DFT results

compound; symmetry; experiment; method; result
CoTi2S4; Fd-3m; -; DFT (PBEsol); formation energy -1.16 eV per atom
monoclinic MoO3 (molybdic anhydride); Cc, monoclinic; MoO3 (Pnma): volume = 12.68 Å³/atom (293 K, diffraction); r²SCAN+rVV10; volume 16.9 Å³ per atom